First-principles data

SrTe [P63/mmc], at 4.5 GPa | HSE06 | computed smallest direct gap 2.632 eV [experiment: SrTe (Fm-3m) at ambient pressure: smallest direct gap = 3.6 eV (optical spectroscopy)]
Ga2Al2Te5Se [P1] | PET-MAD-S 1.6+D3(BJ) (machine-learned potential) | transverse acoustic velocity v_T in polycrystalline form 1.980 km/s | Debye temperature derived from elastic moduli 208.9 K